Calculated properties

Within r2SCAN, Ba2CaWN4 in Fddd is found to have a volume per atom of 18.3 A^3/atom. Experiment gives it a volume of 18.27 Å³/atom (293 K, diffraction). An aluminum substitutional on magnesium (AlMg) in Mg3MoN4 in Pmn21 (site 4b at 0.25 0.33 0.5) was studied in r²SCAN with HSE06 band edges (remark: further charges may be stable), where its (0/+1) donor level above the valence band equals 3.31 eV and its (0/+1) donor level below the conduction band equals 0.94 eV. Within HSE06, Si on As's site next to interstitial H in cubic BAs in F-43m is found to have a metastable (−2/−1) double acceptor level above the valence band of 1.57 eV and a metastable (−2/−1) double acceptor level below the conduction band of 0.25 eV. Within r²SCAN with HSE06 band edges, a vacancy on the oxygen sublattice (VO) in La6MoO12 in R-3 (site 18f at 0.04 0.18 0.89, in the growth that favours it most) (remark: further charges may be stable) is found to have a formation energy ΔEf with the Fermi level at the center of the bandgap of -0.67 eV. Within r²SCAN with HSE06 band edges, a carbon substitutional on nitrogen (CN) in Cs2Pd(N3)4 in P21/c (site 4e at 0.29 0.63 0.39, in equilibrium with the phases into which the crystal would decompose) (remark: further charges may be stable) is found to have a formation energy ΔEf with the Fermi level at the center of the bandgap of 1.49 eV. Within r²SCAN with HSE06 band edges, Al on Hf's site in alpha-NaFeO2-type SrHfN2 in R-3m (in the growth that favours it most) is found to have a defect formation energy at the valence band maximum (q = +3) of 1.96 eV, a defect formation energy at the valence band maximum (q = +2) of 2.57 eV, a defect formation energy at the valence band maximum (q = +1) of 3.70 eV and a defect formation energy at the valence band maximum (q = -1) of 3.65 eV. Within r2SCAN, a (107)-oriented Sr2Cu6P5 surface in I4/mmm (top layer Cu, then CuP) is found to have an E_vac − EF of 3.78 eV. A random substitutional alloy of YMg0.5Au0.5 in Pm-3m was studied in r2SCAN, where its volume per atom equals 25.0 A^3/atom. Within r²SCAN with HSE06 band edges, an antimony substitutional on germanium (SbGe) in stannite-type Cu2ZnGeS4 is found to have a number of unpaired electrons in the +1 charge state of 0.00, a number of unpaired electrons in the 0 charge state of 1 and a number of unpaired electrons in the -1 charge state of 0.00. Cl on O's site in Ag6Mo10O33 in P-1 (site 2i at 0.04 0.62 0.63) was studied in r²SCAN with HSE06 band edges, where its zero-phonon line energy E_ZPL for capture of a hole by the defect with charge 0 equals 1.62 eV, its lattice relaxation energy for hole capture by the 0 charge state equals 0.67 eV, its mean phonon energy ħω for hole capture at q = 0 equals 66 meV, its ΔEb (classical, nonradiative hole capture, q = 0) equals 0.34 eV, its vertical emission energy for radiative hole capture by the 0 state equals 0.96 eV and its full width at half maximum of the emission band at room temperature for hole capture at charge 0 equals 0.53 eV. GeP in P-3m1 was studied in r²SCAN+rVV10, where its 1L electron affinity equals 4.52 eV, its single-layer thickness (outermost atoms, center to center) equals 4.51 Å, its single-layer strain on separation from the parent crystal equals -3.5 %, its interlayer d-spacing of the bulk equals 6.39 Å and its minimum interatomic separation between neighbouring layers equals 2.95 Å. C2H2AgN7O4 in P212121 was studied in r²SCAN+rVV10, where its single-layer thickness (outermost atoms, center to center) equals 7.12 Å, its interlayer d-spacing of the bulk equals 7.46 Å and its minimum interatomic separation between neighbouring layers equals 2.26 Å.